Calculated properties

With MACE-MPA-0 (machine-learned potential), we obtain for HfZrTi₂Si₄ (Pm) (remark: without LO-TO splitting) a highest optical phonon frequency at Γ of 384 cm⁻¹.
Calculations on double perovskite LiSr2ReO6 (Fm-3m) with r2SCAN+SOC yield a computed minimum direct energy gap of 2.192 eV.
With r2SCAN meta-GGA, we obtain for C2/c iron(II) metasilicate clinopyroxene a net magnetization of 0.80 Bohr magnetons per atom.
Calculations on InGa₅Sc₂N₈ (P4̄2m) ([001] axis strained uniaxially by -1%) with DFT (PBEsol) yield a mean strain normal to the load axis of 0.396 %.
With revPBE+D3(BJ), we obtain for Sn₂GeSi₃N₈ (Pm) ((001) plane strained biaxially by +0.75%) a me* of 0.34 m_0.
With DFT (PBEsol), we obtain for MnFeNi2 (I-4m2) (-0.75% uniaxial strain along [100]) (remark: not the ground state; doubtful: the cells may be in different spin or electronic states, so their differences needn't come from the stated change) a lattice parameter c of 7.358 angstrom, a ρ of 8.487 g/cm3, an average nearest-neighbor distance of 2.464 angstrom, a minimum first-shell distance around Mn of 2.464 angstrom, a d_max from Mn to its first coordination shell of 2.547 angstrom and a mean strain normal to the load axis of 4.730 %.
With DFT-LDA, we obtain for Hf2ZrNbO8 (P-4m2) (remark: doubtful) a density of states within about 0.4 eV of the Fermi energy of 0.262 states/eV per atom.
Calculations on SnGeSeTe (P4/mmm) with DFT (PBEsol) yield a formation energy from the elements of -0.17 eV per atom.
Calculations on Sr₂FeTaO₆ (P4/mmm) ([100] axis strained uniaxially by +1.6%) with DFT (PBEsol) yield a net magnetization of 0.35 Bohr magnetons per atom.
With rVV10, we obtain for SrSnO2 (Cmc21) a mean atomic volume of 17.5 Å^3/atom.
Calculations on HfPtS₄ (P2/m) with HSE06@PBE yield a computed bandgap energy of 1.34 eV.
Calculations on Fe₂Pt₃Ni₃ (P4̄m2) with EAM (force field) yield a Voigt–Reuss–Hill shear modulus of 53.05 GPa, a VRH Young's modulus of 145.9 GPa, an elastic modulus C11 of 229.8 GPa, an elastic modulus C12 of 178.6 GPa, an elastic modulus C13 of 177.4 GPa and an elastic modulus C33 of 230.4 GPa.
Calculations on EuBi₃ (P4/mmm) with r2SCAN meta-GGA yield a B0 of 49 GPa.
With PET-OMAD-S (machine-learned potential), we obtain for TaNb₄C₅ (P6̄m2) (remark: without LO-TO splitting) a highest optical phonon frequency at Γ of 641 cm⁻¹.
Calculations on PdAu (R3̄m) ((101̄0) plane strained biaxially by +2.25%) with DFT (PBEsol) yield a density of states within about 0.2 eV of the Fermi energy of 0.651 states/eV per atom, a Fermi velocity averaged over the Fermi surface of 5.178 10⁵ m/s, a ΔE vs. the undeformed cell of 11.20 meV/atom and a mean in-plane normal stress in the tension-positive convention of 4.886 GPa.
Calculations on simple cubic elemental bismuth with DFT (PBEsol) yield a density of states within about 0.2 eV of the Fermi energy of 0.535 states/eV per atom and a Fermi velocity averaged over the Fermi surface of 17.17 10⁵ m/s.
Calculations on CoNi₃Si₈ (R3̄m) ((0001) plane strained biaxially by +0.5%) with PET-MAD-S 1.6 (machine-learned potential) yield a mean atomic volume of 12.8 Å^3/atom.
Measurements on CoSi2 (Fm-3m) at ambient pressure find a volume of 12.87 Å³/atom (diffraction). Calculations on fluorite-type cobalt disilicide (Fm3̄m) (at p = 15 GPa) with DFT (PBE) yield a mean atomic volume of 12.0 Å^3/atom.
With HSE06@PBE, we obtain for Cd2SeTe (Pmn21) (+6.75% shear strain between [001] and [100]) a computed minimum direct energy gap of 0.956 eV.
With PBE+D3(BJ), we obtain for CdSnS₂ (R3m) (under uniaxial strain of +1.5% in the [11̄00] direction, other dimensions fixed) an average nearest-neighbor distance of 2.550 angstrom, a minimum first-shell distance around Cd of 2.455 angstrom and a d_max from Cd to its first coordination shell of 2.456 angstrom.
Calculations on DyTlSeTe (R3m) with HSEsol yield a computed bandgap energy of 0.00 eV.
Calculations on anti-Ruddlesden-Popper Sr4P2O (I4/mmm) (+4.5% biaxial strain in the (001) plane, other dimensions held) with HSE06@PBE yield a computed minimum direct energy gap of 1.905 eV.
With DFT (PBEsol), we obtain for TiNbN₂ (P4/mmm) ((110) plane strained biaxially by +2.4%) a mean atomic volume of 10.3 Å^3/atom.
With PBE0, we obtain for SrAl₂TiO₆ (R32) a computed minimum direct energy gap of 3.992 eV.